Simulation summary

With HSE06@PBE, we obtain for Ga$_2$Al$_2$PAs$_3$ in #8 a theoretical minimum direct energy gap of 1.841 eV.
As measured, CrSe2 (1H (trigonal prismatic) monolayer, P63/mmc) has a band gap of 0.75 eV (monolayer, film, nanostructure, scanning tunneling spectroscopy). Calculations on 2H-chromium diselenide (ε$_{biax}$ = -1% in the (0001) plane) with PBE0 yield a theoretical VBM–CBM gap of 1.98 eV.
Calculations on zinc-blende ZnS (ε$_{biax}$ = -2.4% in the (001) plane) with Stillinger-Weber (force field) yield a strain energy of 7.784 meV/atom and a ⟨σ$_∥$⟩ (tension positive) of -2.981 GPa.
In the lab, AlSb (F-43m) shows a volume of 28.86 Å³/atom (diffraction). Calculations on wurtzite AlSb in P63mc with DFT (LDA) yield an atomic volume of 28.8 A^3/atom.
Calculations on In$_2$Al$_2$As$_3$P in #25 with PET-OMat-S (machine-learned potential) yield a configurational energy (Fmm2 ordering taken as zero) of 0.245 meV/atom.
Calculations on Fe$_3$CoAu$_2$ in #156 with DFT-PBEsol yield a formation energy of 0.24 eV/atom.
With DFT (LDA), we obtain for CdZn$_4$S$_5$ in #119 (with the lattice vectors of CdZn$_4$Se$_5$) an average distance from each atom to its closest neighbor of 2.437 Å and a mean bond length between the S site and its 4 nearest neighbours of 2.455 Å.
Calculations on CaMg$_2$Bi$_2$ in #164 with DFT-PBE yield a Debye temperature from elastic constants of 213.1 K.
Calculations on Ce$_2$TiO$_6$ in #164 with BLYP+U yield a theoretical minimum direct energy gap of 1.431 eV.
Calculations on TiW2NbC4 in Pmm2 with DFT-PBE yield a density of states within about 0.2 eV of the Fermi energy of 0.604 states/eV per atom.
Calculations on Ta$_2$MoReS$_8$ in #8 with DFT (LDA) (remark: doubtful) yield a density of states within about 0.4 eV of the Fermi energy of 0.243 states/eV per atom.
Calculations on Ge2As2Te5 in P-3m1 (+2.4% biaxial strain in the (0001) plane) with rVV10 yield a lowest optical phonon frequency at Γ (imaginary shown as negative) of -92.96 cm⁻¹.